In₂CrO₆ (space group I4̄2m), at the lattice parameters of In₂MoO₆ / DFT (PBEsol) / elastic tensor component C33: 195.0 GPa / elastic tensor component C44: 23.30 GPa / Voigt-Reuss-Hill Poisson ratio ν_VRH: 0.346 / v_L (polycrystal): 5.498 km s⁻¹ / S-wave velocity of the polycrystalline material: 2.670 km s⁻¹ / elastic Debye temperature θ_D: 381.1 K
ZrTi₂SnTe₈ (space group P2) / r2SCAN+D3(BJ) / mean Te-site bond distance (CN = 3): 2.857 Å
Nb₂Ni (space group Fmmm), ordered variant in Fmm2 / hybrid DFT (HSE06) / D(E) averaged from about 0.4 eV below to about 0.4 eV above E_F: 0.650 states/eV per atom
Pb2YNbO6 (space group C2/m) / DFT (PBEsol) / average electron effective mass: 0.32 mₑ
Au₈Ag₃ (space group C2/m), -1.5% (001) biaxial strain / PET-MAD-S 1.6 (machine-learned potential) / strain energy: 2.803 meV/atom / mean biaxial stress (tension positive): -1.645 GPa
Mn₆O (space group P3̄1m) / CHGNet 0.3.0 (machine-learned potential) (remark: doubtful: it relaxed to a cell whose proportions differ from the given one's by over 8%) / mean atomic volume: 10.3 A^3/atom
HfPdCu (space group I4mm) / hybrid DFT (HSE06) / D(E) averaged from about 0.2 eV below to about 0.2 eV above E_F: 0.285 states/eV per atom / average electron speed at the Fermi level: 6.553 10⁵ m/s / isotropic shear modulus μ (Hill approximation): 66.65 GPa / VRH Young's modulus: 174.9 GPa / elastic tensor component C11: 203.7 GPa / elastic tensor component C12: 140.9 GPa
LiCdInSe3 (space group Cm), +1% biaxial strain in the (010) plane / DFT (PBEsol) / hole effective mass (harmonic mean over directions): 0.363 mₑ / strain energy: 1.012 meV/atom / mean biaxial stress (tension positive): 0.611 GPa
SrNi₂In₂ (space group C2/m) / hybrid DFT (HSE06) / bulk modulus B: 58 GPa
Mg3Sn3Se2Te4 (space group C2/m), +2% uniaxial strain along [001] / SOGGA11 / mean atomic volume: 27.0 A^3/atom
Na2RbAsF6 (space group Fm-3m) / PET-MAD-S 1.6 (machine-learned potential) / mean atomic volume: 19.5 A^3/atom
Mn₄Fe₃Ni (space group P4̄m2) / optB88-vdW (remark: doubtful: it includes the strain energy of another functional's geometry) / formation energy from the elements: 0.03 eV atom⁻¹
WMo₂TiSe₈ (space group P3m1), under uniaxial strain of +3.6% in the [112̄0] direction / BEEF-vdW / D(E) averaged from about 0.4 eV below to about 0.4 eV above E_F: 0.195 states/eV per atom / strain energy: 10.61 meV/atom / uniaxial tensile stress (negative in compression): 4.083 GPa
Ba₃As₂S₈ (space group P3̄m1) / BLYP / average electron effective mass: 0.40 mₑ
ScHfIn (space group P4/nmm) / PET-MAD-S 1.6 (machine-learned potential) / bulk modulus B: 69 GPa
TaNbRu₃ (space group Cmcm) / DFT (PBEsol) / calculated E_g: 0.00 eV
Y3PtZn2 (space group P-3m1) / DFT (PBEsol) / D(E) averaged from about 0.2 eV below to about 0.2 eV above E_F: 0.589 states/eV per atom
V₂Re₇ (space group P3̄m1), -2.4% (0001) biaxial strain / PET-OMAD-S (machine-learned potential) / mean atomic volume: 13.9 A^3/atom
Ag3Cl5 (space group C2/m) / vdW-DF2 / mean atomic volume: 26.6 A^3/atom
α-SeO₂ / r2SCAN+D3(BJ) / mean atomic volume: 14.5 A^3/atom; vs experiment: volume 14.65 Å³/atom (173 K, diffraction)
Pt₂NiAl₃ (space group P4/mmm) / optPBE-vdW / formation energy from the elements: -0.83 eV atom⁻¹
3R-Lu₂CCl₂, pressure: 2 GPa / HSE06+D3 / calculated E_g: 1.71 eV
LiRuSi₂O₆ (space group R3) / DFT (r2SCAN) / formation energy from the elements: -2.11 eV atom⁻¹
TiS₂ (space group R3̄m), pressure: 1 GPa / HSE06+D3(BJ) / calculated lowest direct band-gap energy E_dir: 1.199 eV
gamma-TiAl (space group P4/mmm), -1% uniaxial strain along [001] / hybrid DFT (HSE06) / D(E) averaged from about 0.2 eV below to about 0.2 eV above E_F: 0.556 states/eV per atom / average electron speed at the Fermi level: 5.431 10⁵ m/s / strain energy: 0.945 meV/atom / uniaxial tensile stress (negative in compression): -1.673 GPa
CrAlF₆ (space group R3̄) / MACE-MPA-0 (machine-learned potential) (remark: without LO-TO splitting) / ω_max(Γ): 641 cm^-1
C4H7I2NTe2 (space group Cc), +3.6% uniaxial strain along [001], other dimensions held / DFT (PBEsol) (remark: doubtful) / average electron effective mass: 2.04 mₑ
ZrW2MoSi4 (space group C2/m) / DFT (r2SCAN) / D(E) averaged from about 0.2 eV below to about 0.2 eV above E_F: 0.463 states/eV per atom
Ta₅Cr₄Mo (space group P4/mmm) / DFT (PBEsol) / formation energy from the elements: -0.04 eV atom⁻¹
FeMgSe (space group P-3m1) / PBEsol+DMFT / largest screened d-shell local moment in the paramagnetic phase: 2.252 μB / max. d-shell μ_inst: 2.561 μB
Au₉Zn₂ (space group C2/m) / MACE-MPA-0 (machine-learned potential) / formation energy from the elements: -0.09 eV atom⁻¹
AlSb / SCAN / mean atomic volume: 29.4 A^3/atom; vs experiment: volume 28.86 Å³/atom (diffraction)